1. ordered Ga0.5Al0.5P0.75As0.25 (P1): MN12-SX calculated largest eigenvalue gap in the neighborhood of the Fermi level 2.062 eV, calculated HOMO-LUMO gap 2.062 eV
2. LuH2O2Cl (Pnma), N substituting for O (site 1 of 2), 1 in 16: DFT-HSE06 calculated largest eigenvalue gap in the neighborhood of the Fermi level 3.311 eV, calculated HOMO-LUMO gap 2.493 eV, M_tot per cell 1 μB
3. Al7P4As3 (P1): DFT-HSE06 calculated largest eigenvalue gap in the neighborhood of the Fermi level 2.167 eV, calculated HOMO-LUMO gap 2.167 eV
4. CaMnF6 (Fm-3m), Sb substituting for Ca, 1 in 4: GW (G₀W₀@HSE06) calculated largest eigenvalue gap in the neighborhood of the Fermi level 7.465 eV, calculated HOMO-LUMO gap 7.465 eV
5. Li3AlGa2O6 (Cm), neutral V_{O} defect (site 2 of 4), periodic cell with 36 atoms: MS-PBEl calculated largest eigenvalue gap in the neighborhood of the Fermi level 1.995 eV, calculated HOMO-LUMO gap 1.995 eV
6. MgBi2Te4 (R-3m), neutral Te-on-Bi antisite, 28-atom cell: optB88-vdW calculated largest eigenvalue gap in the neighborhood of the Fermi level 0.212 eV, calculated HOMO-LUMO gap 0.000 eV
7. BeCdSi2As4 (I-4), Au_{Cd} defect, on 1 of 4 sublattice sites: DFT-HSE06 calculated largest eigenvalue gap in the neighborhood of the Fermi level 1.430 eV, calculated HOMO-LUMO gap 0.000 eV
8. CsRb2BiF6 (R3), neutral F vacancy (site 1 of 2), 40-atom cell: DFT-HSE06 calculated largest eigenvalue gap in the neighborhood of the Fermi level 2.995 eV, calculated HOMO-LUMO gap 1.837 eV, M_tot per cell 1 μB, max. atomic spin moment ms 0.180 μB
9. cinnabar-type HgSe, Pt_{Hg} defect, on 1 of 12 sublattice sites: evGW0@r2SCAN calculated largest eigenvalue gap in the neighborhood of the Fermi level 0.693 eV, calculated HOMO-LUMO gap 0.693 eV [expt.: undoped HgSe (F-43m): band gap 0.0 eV (zero-gap material)]
10. orthorhombic ZnSiN2 (Pna2_1), Ru_{Zn} defect, dopant: Ru, 12.5%: r2SCAN+D3(BJ) calculated largest eigenvalue gap in the neighborhood of the Fermi level 0.992 eV, calculated HOMO-LUMO gap 0.992 eV
11. Rb2CaZn2S4 (C2/m), Al_{Zn} defect, on 1 of 8 sublattice sites: DFT-HSE06 calculated largest eigenvalue gap in the neighborhood of the Fermi level 3.373 eV, calculated HOMO-LUMO gap 0.000 eV
12. CsNa2CuS2 (I4mm), neutral V_{S} defect (site 2 of 2), periodic cell with 30 atoms: AM05 calculated largest eigenvalue gap in the neighborhood of the Fermi level 1.730 eV, calculated HOMO-LUMO gap 1.730 eV
13. In5GaP6 (C222), neutral P vacancy (next to 1 Ga and 3 In), 24-atom cell: DD-r2SCANH calculated largest eigenvalue gap in the neighborhood of the Fermi level 0.642 eV, calculated HOMO-LUMO gap 0.000 eV
14. CaSnO3 (R-3): PBEsol+D3 calculated largest eigenvalue gap in the neighborhood of the Fermi level 3.070 eV, calculated HOMO-LUMO gap 3.070 eV [expt.: band gap 4.4 eV (powder, optical absorption)]
15. InAl3As2Sb2 (P-4m2): DFT-HSE06 calculated largest eigenvalue gap in the neighborhood of the Fermi level 1.583 eV, calculated HOMO-LUMO gap 1.583 eV
16. Al2Ti2GeO9 (C2/m), S substituting for O (site 3 of 7), 1 in 18: r2SCAN50 calculated largest eigenvalue gap in the neighborhood of the Fermi level 4.627 eV, calculated HOMO-LUMO gap 4.627 eV
17. CuMoO4-III, Co_{Cu} defect, on 1 of 4 sublattice sites: AM05 (remark: not the ground state; doubtful: the moment doesn't fit the electron count, so bands are partly filled on this k-mesh) calculated largest eigenvalue gap in the neighborhood of the Fermi level 0.472 eV, calculated HOMO-LUMO gap 0.000 eV
18. ordered ZnGe0.5Si0.5N2 (Pm): optB88-vdW calculated largest eigenvalue gap in the neighborhood of the Fermi level 0.848 eV, calculated HOMO-LUMO gap 0.848 eV
19. ordered GaTe0.5S0.5, neutral S_{Te} defect in a sheet, periodic cell with 32 atoms: DFT-PBEsol calculated largest eigenvalue gap in the neighborhood of the Fermi level 1.373 eV, calculated HOMO-LUMO gap 1.373 eV
20. Zr3GeO8 (I-42m): r2SCANh calculated largest eigenvalue gap in the neighborhood of the Fermi level 5.517 eV, calculated HOMO-LUMO gap 5.517 eV
21. HInO2 (P2_13), Tl_{In} defect, on 1 of 8 sublattice sites: DFT-HSE06 calculated largest eigenvalue gap in the neighborhood of the Fermi level 2.929 eV, calculated HOMO-LUMO gap 2.929 eV [expt.: HInO2 (Pmn21): optical gap 3.7 eV (at an unstated temperature, by diffuse reflectance, on a powder)]
22. cristobalite SiO2 (P4_12_12), P_{Si} defect, on 1 of 16 sublattice sites: DFT-r2SCAN calculated largest eigenvalue gap in the neighborhood of the Fermi level 6.117 eV, calculated HOMO-LUMO gap 0.000 eV [expt.: undoped SiO2 (phase not stated): band gap 9.2 eV]
23. ordered ZrI0.5Br2.5 (Amm2), S_{I} defect, on 1 of 4 sublattice sites: r2SCAN+D3(BJ) (remark: doubtful) calculated largest eigenvalue gap in the neighborhood of the Fermi level 0.582 eV
24. ordered GaP0.2As0.6Sb0.2 (Cm): DFT-HSE06 calculated largest eigenvalue gap in the neighborhood of the Fermi level 1.169 eV, calculated HOMO-LUMO gap 1.169 eV